Calculated properties

SevenNet-l3i5 (machine-learned potential) run on TiTaAl2 (P3m1), +2.4% (0001) biaxial strain finished: volume per atom = 17.5 Å^3/atom
r2SCAN run on TiNiSi (F-43m) (remark: without LO-TO splitting) finished: maximum zone-center phonon frequency (no LO-TO splitting) = 342 1/cm
r2SCAN run on NbGe (Fm-3m) finished: density of states N(E) averaged over approximately E_F ± 0.2 eV = 0.700 states/eV per atom, mean carrier speed at the Fermi energy = 5.149 10⁵ m/s
r2SCAN run on NbRuCoAl (P4mm) finished: density of states N(E) averaged over approximately E_F ± 0.2 eV = 0.666 states/eV per atom, mean carrier speed at the Fermi energy = 3.052 10⁵ m/s
LDA run on VCl2 (vanadium(II) chloride) (C2/m), -3% biaxial strain in (001), no Poisson relaxation finished: computed band gap = 0.92 eV
optB88-vdW run on InSb (indium antimonide) (P4/nmm) (remark: doubtful) finished: density of states N(E) averaged over approximately E_F ± 0.2 eV = 0.268 states/eV per atom, mean carrier speed at the Fermi energy = 5.629 10⁵ m/s
GW (G0W0@LDA) run on Mo2S3Se (P3m1) (remark: doubtful) finished: computed band gap = 1.05 eV; vs lab value: Mo2S3Se (alloy, P63/mmc): optical gap 1.79 eV (1 layer, photoluminescence)
PBEsol run on HfSnO4 (Cmmm), at 5 GPa finished: longest center-to-vertex distance in the Hf coordination polyhedron = 2.061 angstrom, change in cell volume = -2.272 %
SCAN run on SrPbHf2O6 (P4/mmm), lattice fixed to that of SrPbTi2O6 (remark: doubtful) finished: electron band mass = 0.81 m0
PBE+D3(BJ) run on t-selenium, -2.4% (0001) biaxial strain finished: volume per atom = 23.6 Å^3/atom; vs lab value: unstrained Se (P3121): volume 26.10 Å³/atom (diffraction)
PBEsol run on HgCd7S6Te2 (P3m1) finished: lattice constant a = 4.238 angstrom, cell length c = 27.83 angstrom, crystal density = 5.506 g/cc, avg. NN distance r_NN = 2.560 angstrom, minimum first-shell distance around Cd = 2.506 angstrom, longest center-to-vertex distance in the Cd coordination polyhedron = 2.821 angstrom
Vashishta (force field) run on SiO2 (silica) (P6222), +3% (10-10) biaxial strain finished: volume per atom = 13.8 Å^3/atom; vs lab value: unstrained SiO2 (P6222): volume 13.23 Å³/atom (diffraction)
LAK run on Ni2CuAl3 (P4mm) finished: density of states N(E) averaged over approximately E_F ± 0.2 eV = 0.351 states/eV per atom
r2SCAN+rVV10 run on NbMoS2Se2 (P3m1) (remark: doubtful: it includes the strain energy of another functional's geometry) finished: formation energy per atom = -0.97 eV atom⁻¹
r2SCAN run on Ti2CoSi (F-43m), +1% (001) biaxial strain finished: maximum spin magnetic moment on a single atom = 1.414 μB
r2SCAN run on CuAlPBr, ultrathin sheet, -0.5% in-plane biaxial strain (remark: doubtful) finished: density of states N(E) averaged over approximately E_F ± 0.2 eV = 0.461 states/eV per atom
HSE03 run on Lu4AlNbO10 (Cc), +3% (001) biaxial strain finished: computed min. direct gap = 4.925 eV
r2SCAN run on ZrSSe, ultrathin sheet (remark: doubtful) finished: E_vac − E_CBM = 5.71 eV
PBEsol run on GaSb, sheet, on the lattice of AlSb finished: avg. NN distance r_NN = 2.776 angstrom, thickness between the outermost atoms = 6.138 angstrom, mean distance between the gallium site and the 6 closest atoms = 2.776 angstrom
PBEsol run on AuBiAsCl (R3m) finished: formation energy per atom = -0.11 eV atom⁻¹
PW91 run on Ag3Pt (Pm-3m), +2.25% (001) biaxial strain finished: volume per atom = 17.3 Å^3/atom
PBE run on TiMnSn4 (P6222) finished: maximum spin magnetic moment on a single atom = 2.930 μB
AM05 run on cubic HfO2 (Fm-3m) finished: volume per atom = 10.6 Å^3/atom; vs lab value: volume 11.15 Å³/atom (diffraction)
r2SCAN run on In3GaSe4 (Cmmm) finished: volume per atom = 24.5 Å^3/atom
PBEsol run on Sn3Ge (C2/m), -1.5% strain applied along the [100] axis finished: volume per atom = 24.7 Å^3/atom
PBE run on Hf2NbC3 (P-3m1) finished: formation energy per atom = -0.88 eV atom⁻¹
PBEsol run on KGaSe2 (I-42d), +1.6% (001) biaxial strain finished: elastic strain energy = 2.362 meV per atom, mean in-plane stress σ_∥ (positive = tensile) = 0.878 GPa
PBEsol run on SnGeO4 (Cmmm), +3% strain applied along the [100] axis finished: lowest optical phonon frequency at Γ (imaginary shown as negative) = 129.3 1/cm
HSE06 run on PbHgTe2 (P3m1) finished: computed min. direct gap = 0.997 eV
PBE run on Pt2Al3 (P-3m1) finished: density of states N(E) averaged over approximately E_F ± 0.2 eV = 0.177 states/eV per atom, directionally averaged bare plasma frequency = 5.403 eV, intraband plasma frequency ω_p (E ∥ ab) = 5.897 eV, Drude plasma frequency for light polarized along c = 4.246 eV, orientation-averaged ρλ product = 17.14 10⁻¹⁶ Ω m², resistivity–mean free path product in the basal plane = 14.39 10⁻¹⁶ Ω m²
PBE+U run on Fe5BiO8 (R-3m) finished: total magnetic moment per atom = 0.21 μ_B/atom
r2SCAN run on ScCuSTe (Pmm2), -2% uniaxial strain along [001] finished: longest center-to-vertex distance in the S coordination polyhedron = 2.444 angstrom